tetragonal La2O2Te (lanthanum oxytelluride) (#139), on the r2SCAN structure
functional: DD-RSH-CAM with spin-orbit coupling
calculated energy gap: 2.9 eV

hexagonal BaSn5 (#191)
functional: RPBE
unit cell dimension a: 5.498 Å
length of lattice vector c: 7.338 Å
observed: a = 5.368, c = 7.097 Å (hexagonal, AlB2-derived variant, 300 K, powder x-ray diffraction with Si internal standard)

dioptase (CuSiO3·H2O)
functional: optB88-vdW
formation energy per atom: -1.6 eV atom⁻¹
observed: formation enthalpy -1.761 eV/atom (dioptase)

layered perovskite lanthanum dititanate (#4)
functional: vdW-DF3-opt2
calculated minimum direct band gap: 2.87 eV
observed: band gap 3.8 eV (monoclinic perovskite)

cubic AlV4S8 (#216)
functional: rVV10
formation energy per atom: -1.0 eV atom⁻¹

monoclinic Ca4PrO(BO3)3 (praseodymium calcium oxyborate) (#8)
functional: HSEsol
remark: 4f levels left out
calculated minimum direct band gap: 6.02 eV

L21 Pd2TiIn
functional: vdW-DF-cx
mean atomic volume: 16 Å3/atom

wurtzite-stannite Cu2CdGeS4 (Pmn21)
functional: rVV10
mean atomic volume: 21 Å3/atom
observed: volume 19.85 Å³/atom (diffraction)

monoclinic NiWO4 (nickel tungstate) (#13)
functional: AM05
calculated energy gap: 0.8 eV
observed: band gap 2.97 eV (wolframite)

2H-tin disulfide
functional: PBE0, Reuss's bound, as under hydrostatic pressure
bulk modulus: 3 GPa
observed: bulk modulus 29 GPa (berndtite, single crystal, linear P-V fit to 5 GPa, static compression)

orthorhombic Ba3GeS5 (#62)
functional: optB86b-vdW
unit cell dimension a: 11.947 Å
unit cell dimension b: 9.558 Å
length of lattice vector c: 8.578 Å
observed: a = 12.053, b = 9.55, c = 8.598 Å (296 K, diffraction, on the paper's own axes)

hexagonal YGa2 (#191)
functional: revPBE+D3
unit cell dimension a: 4.185 Å
length of lattice vector c: 3.970 Å
observed: a = 4.197, c = 4.094 Å (polycrystal, powder X-ray diffraction)